{"compound": "TaNiB2", "space_group": "#62", "system": "(201)-oriented surface, no spin", "method": "r²SCAN", "work function [eV]": 4.8}
{"compound": "pyrochlore Y2Ge2O7", "space_group": "Fd-3m", "method": "r²SCAN", "volume [Å³/atom]": 11, "measured": "Y2Ge2O7 (P41212): volume 13.02 Å³/atom (diffraction)"}
{"compound": "Ti5AlBi", "space_group": "#139", "method": "r²SCAN", "largest atomic moment [μB]": 0.95, "magnetisation [T]": 0.00, "size of the spin polarisation at Fermi level [%]": 0.00}
{"compound": "Sc2O", "space_group": "#136", "method": "r²SCAN", "formation energy [eV/atom]": -2.1}
{"compound": "mercury indium selenide", "space_group": "#82", "method": "r²SCAN+rVV10", "formation energy [eV/atom]": -0.6}
{"compound": "Na7Mg8CdOF23", "space_group": "#1", "method": "HSE", "calculated band gap [eV]": 5.1}
{"compound": "TmTe2", "space_group": "#58", "method": "HSE", "remark": "4f levels left out", "calculated least direct gap [eV]": 1.54, "calculated band gap with spin-orbit coupling [eV]": 0.58}
{"compound": "Li6GeTe", "space_group": "#141", "method": "r²SCAN+rVV10", "volume [Å³/atom]": 16}
{"compound": "Na2Ir(OH)6", "space_group": "#2", "method": "r²SCAN+rVV10", "shear modulus [GPa]": 23, "Young's modulus [GPa]": 58}
{"compound": "2H-molybdenum ditelluride", "space_group": "#194", "method": "DD-r²SCANH with spin-orbit coupling", "excess of the least direct gap over the band gap by DD-r2SCANH [eV]": 0.22}
{"compound": "CuTiRuO6", "space_group": "#33", "system": "(010)-oriented surface", "method": "r²SCAN", "work function [eV]": 6.7}
{"compound": "ZnGa2P2S", "space_group": "#31", "method": "HSE", "calculated least direct gap [eV]": 2.61}
{"compound": "MnCo10Al9", "space_group": "#11", "method": "r²SCAN", "density [g/cm³]": 6.46, "energy above competing phases [meV/atom]": 8, "cohesive energy [eV/atom]": 4.63, "states at Fermi level [per eV per atom]": 0.26}
{"compound": "ZnGaAlGeP4", "space_group": "#82", "method": "HSE", "calculated band gap [eV]": 2.0}
{"compound": "Pb26BeS27", "space_group": "#44", "method": "r²SCAN+rVV10", "density [g/cm³]": 7.40, "energy above competing phases [meV/atom]": 33, "cohesive energy [eV/atom]": 3.74}
{"compound": "copper(II) chromate", "space_group": "#11", "method": "r²SCAN+rVV10", "volume [Å³/atom]": 12}
{"compound": "MnCoPtSn", "space_group": "#216", "method": "r²SCAN", "density [g/cm³]": 11.58, "energy above competing phases [meV/atom]": 45, "cohesive energy [eV/atom]": 4.59, "states at Fermi level [per eV per atom]": 0.16}
{"compound": "SrNb2Se4", "space_group": "#60", "method": "HSE", "calculated band gap [eV]": 1.1}
{"compound": "Cu3Mg5TaN6", "space_group": "C2", "method": "r²SCAN", "volume [Å³/atom]": 16}
{"compound": "GdYGa18B4N24", "space_group": "#1", "method": "r²SCAN", "density [g/cm³]": 6.05, "energy above competing phases [meV/atom]": 225, "cohesive energy [eV/atom]": 4.80}
{"compound": "Ac4TeS5", "space_group": "#9", "method": "r²SCAN+rVV10", "magnetic moment [μB/atom]": 0.0}
{"compound": "Sr3HfTiGeO9", "space_group": "P3m1", "system": "(10-10) surface", "method": "r²SCAN", "surface energy [J/m2]": 1.1}
{"compound": "Ba3SrAg8Si4S16", "space_group": "#16", "system": "(001)-oriented surface", "method": "r²SCAN+rVV10", "surface energy [J/m2]": 1.1}
{"compound": "indium arsenide", "space_group": "#136", "method": "r²SCAN", "density [g/cm³]": 5.24, "energy above competing phases [meV/atom]": 70, "cohesive energy [eV/atom]": 2.95, "measured": "InAs (F-43m): cohesive energy 3.1 eV per atom (298 K); InAs (zincblende, F-43m): density 5.667 g/cm³"}